Ta₂TiCN₂ (Pm) by AM05 -> electronic density of states near the Fermi level (within about 0.4 eV) 0.415 states/eV per atom
GeSb₂Te₄, 2D slab, double layer, interlayer rotation 180°, Te over a subsurface Te site by DFT-r2SCAN (remark: doubtful: the gap is so narrow that the bands may be crossed or inverted) -> calculated Eg^dir 0.057 eV
WSiC₂ (P6₃mc) by DFT-PBEsol -> calculated energy gap 0.00 eV
PbSe, sheet by HSE06@PBE (remark: doubtful) -> CBM depth below vacuum 4.15 eV
MgSiO₃ (C2/m) by SevenNet-l3i5 (machine-learned potential) -> volume 9.4 Å³ per atom [measured: MgSiO3 (Pbca): volume 10.40 Å³/atom (diffraction)]
Bi₂AlRuO₆ (R3), (1,1) superlattice by DFT-PBE -> ΔHf -1.46 eV/atom
BaPbHfSnO₆ (P4/mmm), (2,2) superlattice by DFT-PBEsol -> volume 13.9 Å³ per atom
HfSiO₄ (Cmmm) by DFT-PBEsol -> unit-cell edge length a 6.329 Å, lattice parameter b 6.501 Å, unit-cell edge length c 2.945 Å, calculated density 7.414 g/cm³, avg. NN distance rNN 1.848 Å, average distance from Si to its 6 nearest neighbors 1.841 Å [measured: HfSiO4 (hafnon, zircon type, I41/amd): density 7 g/cm³]
ordered In₀.₅Ga₀.₅Se₀.₅Te₀.₅, 2D slab by PBE+D3(BJ) (remark: doubtful) -> CBM depth below vacuum 3.68 eV
TaN (I4₁md) by DFT (LDA) -> calculated energy gap 0.51 eV [measured: TaN (ε, hexagonal B35): band gap 0 eV (a metal, no gap)]
ordered GaP₀.₅Sb₀.₅ (R3m) by DFT (LDA) -> ΔHf -0.21 eV/atom
defect chalcopyrite CdAl₂S₄ (I-4) by DFT-PBE -> ΔHf -0.97 eV/atom